Calculated properties

rock-salt aluminium nitride; PBE; G_VRH 216.1 GPa; Young's modulus (Voigt–Reuss–Hill average) 504.8 GPa; C11 428.4 GPa; C12 166.3 GPa; C44 302.1 GPa; vs experimental value: AlN (P63mc): shear modulus 126 GPa (ceramic, hot-pressed), Young's modulus 320 GPa (ceramic, hot isostatically pressed)
ordered PtPdGe0.5Si1.5 (#6), (001) biaxial strain, ε∥ = -2.4%, ε⊥ = 0; rev-vdW-DF2; average DOS within approximately ±0.2 eV of the Fermi level 0.267 states/eV per atom
Sb2OS2 (antimony oxysulfide) (#129); HSE06@PBE; calculated band gap 0.35 eV
LaMn2Ge2 (#139); PBE; unit cell dimension a 4.056 Å; lattice constant c 11.13 Å; crystal density 7.150 g/cm³; mean nearest-neighbour distance 2.597 Å; min. La–1NN distance 3.197 Å; longest center-to-vertex distance in the La coordination polyhedron 3.443 Å; vs experimental value: a = 4.204, c = 10.996 Å
In3Bi (#225); PET-OMat-S (machine-learned potential); ΔEf 0.03 eV/atom
AlBiFe2O6 (#146), constrained to the ScBiFe2O6 lattice; r2SCAN+rVV10; net spin moment 1.00 Bohr magnetons per atom
FeCo9 (#187), at 6 GPa; PBE; volumetric strain -2.718 %
ordered In0.5Ga0.5As (#8); PBEsol; V/N 25.4 Å^3/atom
19H-carborundum, biaxial ε∥ = +3%, (0001) plane; non-SCC DFTB (tight binding); V/N 11.2 Å^3/atom; vs experimental value: unstrained SiC (P3m1): volume 10.34 Å³/atom (diffraction)
Ruddlesden-Popper Sr2ZrO4 (I4/mmm); HSE06@PBE; calculated Eg (direct) 5.314 eV
MoSeTe (P63mc), +1% biaxial strain in the (0001) plane, other dimensions held; B3PW91; calculated band gap 1.42 eV
S (elemental sulfur) (#221), [111] axis strained uniaxially by +1%; vdW-DF-C09 (remark: doubtful: the k-mesh, or the interpolation on it, may be too coarse); V/N 16.9 Å^3/atom; vs experimental value: unstrained S (Fddd): volume 26.15 Å³/atom (293 K, diffraction)